Task: estimate the DFT (r2SCAN) result for ReWTaHf3B4 (Pm, no. 6).
Answer: compression modulus 251 GPa

Task: estimate the DFT (r2SCAN) result for AlLiSi2C3 (Cmc2_1, no. 36).
Answer: compression modulus 184 GPa

Q: What does r2SCAN+rVV10 give for Li4YZnP3 (R3m)?
A: The compression modulus is 66 GPa.

Task: estimate the DFT (r2SCAN) result for V2TiN3 (R-3m, no. 166).
Answer: compression modulus 323 GPa

Q: What does r2SCAN+rVV10 give for MgTe2 (Pbca, no. 61)?
A: The compression modulus is 42 GPa.

Task: estimate the DFT (r2SCAN) result for Al16SiAs15 (I-43m, no. 217).
Answer: compression modulus 75 GPa

Task: estimate the DFT (r2SCAN) result for SnCaO3 (Pnma, no. 62).
Answer: compression modulus 166 GPa
In the lab, SnCaO3 (Pnma) shows a bulk modulus of 162.6 GPa (single crystal, single-crystal X-ray diffraction under pressure).

Task: estimate the DFT (r2SCAN) result for InRu5Sc4 (R-3m, no. 166).
Answer: compression modulus 158 GPa

Q: What does DFT (r2SCAN) give for Ru2Ta3 (C2/m, no. 12)?
A: The compression modulus is 257 GPa.

Task: estimate the r2SCAN+D4 result for SiTe (Cmc21).
Answer: compression modulus 26 GPa

Q: What does DFT (r2SCAN) give for In9Cu3Se14 (P1, no. 1)?
A: The compression modulus is 29 GPa.

Q: What does DFT-PBEsol give for ZnLaSi (P-6m2, no. 187)?
A: The compression modulus is 81 GPa.